DFT results

According to r2SCAN's bands fitted to HSE06's (with spin-orbit coupling), chalcopyrite AgGaTe2 (temperature: 600, bands: hse06, carriers: holes, doping: 19) has a band gap used in the calculation (HSE06 with spin-orbit coupling) of 1.06 eV.

At the r2SCAN level, KHf2Zr4As3Te6 (C2/m) shows a magnetic moment of 0.00 μ_B/atom.

According to r2SCAN+rVV10, La2ThO4Te (P4/mmm) has a ρ_calc of 7.62 g cm⁻³, an energy above the lowest-energy combination of other phases of 13 meV atom⁻¹ and an atomization energy per atom of 7.26 eV atom⁻¹.

According to phonons alone in r2SCAN, at 300 K, the magnesium scandium oxide MgSc5O8 (F-43m) has an electron mean free path at 300 K of 6.2 nm.

According to HSE06 with spin-orbit coupling, on the junction's k-mesh, the lithium magnesium bismuth selenide Li3MgBiSe (R3m) (donors: 10, acceptors: 10, bias: 0.3) has a theoretical bandgap of the junction crystal including SOC of 0.82 eV.

At the r2SCAN with the gap of VASP's r2SCAN, with independent particles level, the palladium gold oxide Pd5Au2O8 (C2/m) (gap: own, wavelength: 193, period: 100, width: 30, height: 150) shows a n_film(193 nm) of 1.85 and an imaginary refractive index k of the film at 193 nm of 1.59.

According to r2SCAN+rVV10, SrSe2 (I4/mcm) has an E_f of -1.58 eV atom⁻¹.

At the r2SCAN+U level, CsCu2AsO4 (I-42d) shows a modulus of elasticity in shear of 6 GPa and a modulus of elasticity in tension of 16 GPa.

At the HSE06 level, CuSiB6 (Pbca) (non-spin-polarized) shows a volume of 8.8 Å³ per atom.

According to TASK, the aluminum tin fluoride AlSnF5 (C2/m) has a theoretical offset of the lowest direct gap above the band gap from the TASK meta-GGA of 0.06 eV.

According to r2SCAN with the coupling to phonons, the zirconium niobium germanide ZrNb2Ge6 (C222) has a γ (r2SCAN) of 5.40 mJ/(mol K²).

According to r2SCAN, the (102) face of zinc beryllium telluride ZnBe3Te4 (C2) has an ionisation energy of 5.52 eV.

At the r2SCAN+rVV10 level, TlSbTe2 (P21/c) shows a volume of 34.0 Å³ per atom. As measured, TlSbTe2 (R-3m) has a volume of 32.93 Å³/atom (diffraction).

At the a photodiode's simulation (drift-diffusion, with HSE06's gap and AMSET on r2SCAN's bands) level, Ga5P3Se3 (Pmc21) (wavelength: 430, thickness: 400, diameter: 20, bias: 0.8, gap: HSE06, bands: semilocal) shows a bandwidth (BW) as a photodiode of 28.61 GHz, a QE at 430 nm of 88 %, a bandwidth-efficiency product of 25.07 GHz and a saturation photocurrent per unit area of 6342.0 A/cm².

According to r2SCAN, Ni2GeO4 (Fd-3m) has a magnetic moment of 0.00 μ_B/atom.

At the r2SCAN+rVV10 level, GeTe (R-3m) shows a magnetic moment of 0.00 μ_B/atom.